First-principles data

r2SCAN+rVV10 gives Ti2Re [P-3m1, no. 164] a formation enthalpy of -0.33 eV atom⁻¹. the study of a defect (r2SCAN+rVV10, against HSE06's band edges) gives interstitial Fe in Ba2SiTe4 [P21/m] a defect formation energy for a midgap Fermi level, minimized over the allowed atomic chemical potentials of 1.76 eV and an interstitial formation energy at mid-gap (elemental reference) of 1.48 eV. r²SCAN gives MgB2O4 [Pbcn] a ρ of 2.68 g/cm3, an E_hull (compound itself excluded from the hull) of 69 meV/atom and a cohesion energy of 6.33 eV atom⁻¹. r²SCAN predicts that a neutral vacant Zn site in Zn2SiSe4 [I-4, no. 82] has a vacancy-induced change in total magnetic moment of 2 μ_B. PBEsol gives Zr4Ta2C5 [C2/m, no. 12] a ρ of 9.04 g/cm3, an E_hull (compound itself excluded from the hull) of -15 meV/atom and a total DOS at the Fermi energy of 0.27 per eV per atom. HSE06 predicts that ScAlN2 [Pna21] has a HSE06 Fermi surface complexity factor for electrons of 2.4, an effective mass m* of electrons along the axis of smallest mass from the HSE06 hybrid functional of 0.79 mₑ, a HSE06 electron effective mass along the heaviest direction of 2.28 mₑ, a smallest HSE06-calculated vertical energy difference between the electron band and the next band near the CB edge of 0.30 eV, an assured electron complexity factor (HSE06) of 2.4 and an assured DOS mass md* for electrons from HSE06 of 2.36 mₑ. r²SCAN gives CdGaPS [Pca21] a cell volume per atom of 22.6 Å3/atom. r²SCAN predicts that HfSi2O6 [C2/c, no. 15] has an ion-clamped dielectric constant (r²SCAN) of 2.89. r²SCAN gives the (101) surface of Ho4Pd3AgAs4 [Pm] a surface energy σ of 1.19 J m⁻². HSE06 gives CaMo2O7 [P21, no. 4] a cell volume per atom of 19.0 Å3/atom. r2SCAN+rVV10 predicts that Cd2GeSiAs4 [I-4, no. 82] has an elongation of the equilibrium crystal shape of 1, a Wulff shape flatness of 1.016, a fraction of the Wulff shape covered by the predominant {hkl} family of 37 %, an area-averaged γ of the equilibrium crystal shape (ECS) of 0.78 J m⁻², a formation energy of a 5-nanometer particle of -0.011 eV atom⁻¹ and a sphericity of the Wulff shape of 0.95. r²SCAN gives a (101)-oriented Pb2TmSbO6 surface [C2/c, no. 15] a surface energy σ of 1.02 J m⁻². r²SCAN gives CsAuTe [Pmma, no. 51] a formation enthalpy of -0.84 eV atom⁻¹. a fit to the RPA's screening (on r2SCAN's bands) gives Mg2CdSe3 [Cmc21, no. 36] a range-separation parameter of 1.15 Å⁻¹. r2SCAN+rVV10 gives BiSb2Te3 [P-3m1, no. 164] a ρ of 6.95 g/cm3, an E_hull (compound itself excluded from the hull) of 7 meV/atom, a cohesion energy of 2.77 eV atom⁻¹ and a total DOS at the Fermi energy of 0.01 per eV per atom. PET-MAD gives a (001)-oriented TiTaSb surface [I4/mmm, no. 139] a MLIP molecular adsorption energy of CO (MLIP-relaxed structures) of -1.28 eV. r²SCAN predicts that a (110)-oriented Ag2TeO4 surface [C2/c, no. 15] (remark: perhaps lowered by a distortion) has a surface energy σ of 0.75 J m⁻². r²SCAN gives a (101)-oriented åkermanite-type Ba2MnGe2O7 surface an E_ads (CO, metal/metalloid ion site) of -0.54 eV. r²SCAN predicts that a (310)-oriented Hf2Be2In surface [P4/mbm, no. 127] has a surface energy σ of 2.19 J m⁻². r2SCAN+rVV10 predicts that Cu5Ge [R32, no. 155] has a cell volume per atom of 11.9 Å3/atom. r2SCAN+rVV10 gives MgCd3Te4 [P-4m2, no. 115] a cell volume per atom of 34.3 Å3/atom. r2SCAN+rVV10 predicts that Li2MnZr6Cl15 [I4/mmm] has a magnetization M of 0.00 μB per atom. r2SCAN+rVV10 predicts that LiScGeO4 [Pnma, no. 62] has an average electron effective mass of 0.64 mₑ. r²SCAN gives a (112)-oriented Nb4NiGa surface [P4/mcc, no. 124] (NSP calculation) a surface energy σ of 2.42 J m⁻². r²SCAN predicts that Co16ZnSi15 [Fm-3m, no. 225] has a magnetization M of 0.44 μB per atom. r2SCAN+rVV10 gives a (010)-oriented CdInSbTe surface [Pmn21, no. 31] an IP of 4.91 eV. HSE06 gives SnSe2 [P21/c, no. 14] a theoretical smallest valence-to-conduction band separation at the same k-point of 2.33 eV and a theoretical band gap with SOC of 2.24 eV. Experiment gives SnSe2 (P-3m1) a smallest direct gap of 1.62 eV (optical measurement) and a band gap of 1.02 eV. r2SCAN+rVV10 predicts that Sc5GeTe5 [C2/m, no. 12] has a cell volume per atom of 26.2 Å3/atom. r2SCANh predicts that Sr8Bi11TaO38 [P2, no. 3] has a formation enthalpy of -1.69 eV atom⁻¹. HSE06 predicts that Ca2GaSnN [P21/m, no. 11] has a theoretical electronic band gap of 0.00 eV. r²SCAN predicts that Zr2Ni2In [P4/mbm, no. 127] has an elongation of the equilibrium crystal shape of 1, a Wulff shape flatness of 1.075, a fraction of the Wulff shape covered by the predominant {hkl} family of 40 %, an area-averaged γ of the equilibrium crystal shape (ECS) of 1.80 J m⁻², a formation energy of a 5-nanometer particle of -0.305 eV atom⁻¹ and a sphericity of the Wulff shape of 0.96. rev-vdW-DF2 gives a (11-1)-oriented ScTeSe4 surface [C2/m, no. 12] a surface energy σ of 0.37 J m⁻².